Simulation summary

Task: estimate the HSE result for a (001) slab of CoY$_6$Br$_{10}$ [P$\bar{1}$] (8.4 Å thick).
Answer: electron affinity 3.42 eV

Task: estimate the MS-PBEl result for the (11-20) surface of CaHgBr2 [R-3m] (10.4 Å film).
Answer: electron affinity 2.15 eV

Q: What does DFT-LDA give for a free-standing 2D crystal of HfTeSe$_4$ [C2/m] (3-layer)?
A: The electron affinity is 4.98 eV.

Q: What does HISS+SOC give for the (001) surface of TlCO2H [Pnna] (11.7 Å film)?
A: The electron affinity is 3.01 eV.

Task: estimate the HISS result for a free-standing 2D crystal of Ga$_3$In$_3$SeTe$_5$ [Cm] (2-layer) (remark: doubtful).
Answer: electron affinity 3.50 eV

Task: estimate the HSE result for a (10$\bar{1}$0) slab of Sn$_3$Pb$_3$S$_2$Se$_4$ [P$\bar{3}$m1] (3.6 Å thick).
Answer: electron affinity 3.64 eV

Q: What does r2SCAN+D3(BJ) give for a free-standing 2D crystal of ordered Hf$_{0.5}$Ti$_{0.5}$S$_{0.5}$Se$_{1.5}$ [Pm] (layer number N = 1)?
A: The electron affinity is 5.45 eV.

Q: What does r2SCAN+D3(BJ) give for the (001) surface of Sr2Sn [Pnma] (20.0 Å film)?
A: The electron affinity is 2.22 eV.

Q: What does vdW-DF2 give for a (11$\bar{2}$0) slab of Zn$_2$HgBeS$_4$ [R3m] (3.8 Å thick)?
A: The electron affinity is 4.20 eV.

Q: What does GGA-PBEsol give for a (110) slab of ordered HgS$_{0.5}$Se$_{0.5}$ [I$\bar{4}$2d] (10.6 Å thick)?
A: The electron affinity is 4.96 eV.

Q: What does HISS give for the (11-20) surface of SrCaNI [R-3m] (9.6 Å film)?
A: The electron affinity is 1.93 eV.

Q: What does HISS give for a (11$\bar{2}$0) slab of TiNiLa$_2$O$_6$ [R$\bar{3}$] (5.6 Å thick) (remark: not the ground state)?
A: The electron affinity is 1.67 eV.

Task: estimate the rev-vdW-DF2 result for a sheet of LiAlP2S6 [C2/c] (1 layer).
Answer: electron affinity 3.82 eV

Task: estimate the TASK result for a free-standing 2D crystal of SiSTe [P2$_1$/c] (layer number N = 1).
Answer: electron affinity 2.81 eV

Q: What does HSE give for a sheet of W2SeTe3 [P2/m] (2 layers)?
A: The electron affinity is 3.40 eV.

Q: What does HSE give for a (110) slab of ordered AlP$_{0.5}$Sb$_{0.5}$ [I$\bar{4}$2d] (8.2 Å thick)?
A: The electron affinity is 4.10 eV.

Task: estimate the DFT-LDA result for the (10-10) surface of Ba2NF [R-3m] (3.4 Å film).
Answer: electron affinity 0.62 eV

Q: What does HSE give for a (100) slab of SnPb$_4$SSe$_4$ [C2/m] (12.3 Å thick)?
A: The electron affinity is 3.68 eV.

Task: estimate the r²SCAN result for a free-standing 2D crystal of ordered HfPtS$_{1.5}$Se$_{2.5}$ (remark: doubtful).
Answer: electron affinity 5.01 eV

Task: estimate the r2SCAN+D3(BJ) result for a (010) slab of BiSeI [Pnma] (6.3 Å thick).
Answer: electron affinity 4.12 eV
When BiSeI (Pnma) is measured, the electron affinity is 4.1 eV (film, UPS ionisation energy minus the measured optical gap).

Q: What does HSEsol give for a (010) slab of InBi$_3$S$_6$ [P2$_1$/m] (4.0 Å thick)?
A: The electron affinity is 3.98 eV.

Task: estimate the GGA-PBEsol result for a (001) slab of BaH$_4$O$_2$Br$_2$ [C2/c] (15.2 Å thick).
Answer: electron affinity 2.08 eV

Q: What does HSE give for a (11$\bar{2}$0) slab of SnPb$_2$SeTe$_2$ [P3m1] (11.1 Å thick)?
A: The electron affinity is 3.83 eV.

Q: What does HSE give for the (110) surface of SrSn2Te3 [Pmc21] (8.0 Å film)?
A: The electron affinity is 3.30 eV.